Simulation summary

formula, space group, system, expt., method, remark, result
Ta2PSbS2, Cm, -, -, PET-OMAD-S (machine-learned potential), -, bulk modulus 90 GPa
ordered Sr0.5Ca0.5RuO3, Amm2, +1.6% uniaxial strain along [001], -, MACE-MPA-0 (machine-learned potential), -, "energy relative to the unstrained cell 1.379 meV/atom; uniaxial stress, positive in tension 2.306 GPa"
cubic SnTiO3, Pm-3m, -, "SnTiO3 (R-3): band gap 1.82 eV (powder, diffuse reflectance)", DFT (PBEsol), -, computed band gap 0.98 eV
cubic Ag2O, Pn-3m, +1.5% uniaxial strain along [110], -, PET-MAD-S 1.6 (machine-learned potential), -, "energy relative to the unstrained cell -0.162 meV/atom; uniaxial stress, positive in tension -0.112 GPa"
zincblende MgTe, -, -, band gap 3.5 eV (quoted in the Experimental column of Table 1), HSE06 hybrid DFT, -, computed smallest direct gap 3.235 eV
Bi2Te2S, R-3m, +0.8% biaxial strain in the (0001) plane, -, PBE+D3(BJ), -, "energy relative to the unstrained cell 0.808 meV/atom; mean in-plane stress, positive in tension 0.571 GPa"
ordered NbAs0.25P0.75, C2, +0.5% biaxial strain in the (001) plane, -, DFT (PBE), -, longest distance from Nb to its first shell of neighbours 2.605 Å; strain normal to the (001) plane -0.207 %
SnLi2BaSe4, P-42c, -, -, PET-OMat-S (machine-learned potential), -, volume 28.6 Å³ per atom
AuCd3, Pm-3m, +0.8% biaxial strain in the (001) plane, "unstrained AuCd3 (Cu3P type, P63cm): density 10.88 g/cm³ (X-ray density, X-ray diffraction)", DFT (PBEsol), -, density 11.54 g/cm³; mean distance to the nearest neighbour 2.996 Å; shortest distance from Cd to its first shell of neighbours 2.996 Å; longest distance from Cd to its first shell of neighbours 3.029 Å; strain normal to the (001) plane -1.389 %
Zr2CN, P-3m1, -, -, DFT (PBEsol), -, volume 12.3 Å³ per atom
Ti2ZnNiO6, R3, -, -, PBE+U, -, net moment 0.20 μB per atom
L12-ordered AuFe3, -, -, -, r2SCAN meta-GGA, -, elastic Debye temperature 92.85 K
Zn2SnGeO6, R3, "+2.25% biaxial strain in the (0001) plane, other dimensions held", -, r2SCAN meta-GGA, -, mean distance to the nearest neighbour 1.972 Å; shortest distance from Sn to its first shell of neighbours 2.069 Å; longest distance from Sn to its first shell of neighbours 2.118 Å
GaSnTe2, P4/mmm, -, -, vdW-DF-cx, -, lowest optical phonon at the zone centre (negative if imaginary) 20.77 cm⁻¹
GaInCdSe4, I-4, -4.5% biaxial strain in the (110) plane, -, DFT (PBEsol), -, mean electron mass 0.09 electron masses
orthorhombic V2O5, Pmmn, +3% biaxial strain in the (100) plane, -, SevenNet-0 (machine-learned potential), doubtful: it relaxed to a cell whose proportions differ from the given one's by over 8%, "energy relative to the unstrained cell 4.957 meV/atom; mean in-plane stress, positive in tension 1.799 GPa"
Ca2Si3C, R32, -, -, DFT (PBE), -, density of states within about 0.4 eV of the Fermi level 0.290 states/eV per atom
V2Nb4C3, P-3m1, -, -, PET-OMat-S (machine-learned potential), -, volume 13.2 Å³ per atom
ScTm, P-6m2, -, -, DFT (PBE), -, computed band gap 0.00 eV
Ru2MnSn, Fm-3m, -, -, DFT (PBEsol), not the ground state, net moment 0.77 μB per atom
NbMoCN, C2, -2% biaxial strain in the (001) plane, -, rSCAN, -, "density of states within about 0.2 eV of the Fermi level 0.152 states/eV per atom; energy relative to the unstrained cell 20.17 meV/atom; mean in-plane stress, positive in tension -15.56 GPa"
MoTaS2Se2, P-6m2, "+3% uniaxial strain along [1-100], other dimensions held", -, PBE+D3(BJ), -, computed band gap 0.00 eV
ordered Si0.5Ge0.5, Imm2, "-2.25% biaxial strain in the (100) plane, other dimensions held", -, HSE06@PBE, -, computed smallest direct gap 1.527 eV
MnBaSb2, I4/mmm, at 2 GPa, -, DFT (PBEsol), -, net moment 0.00 μB per atom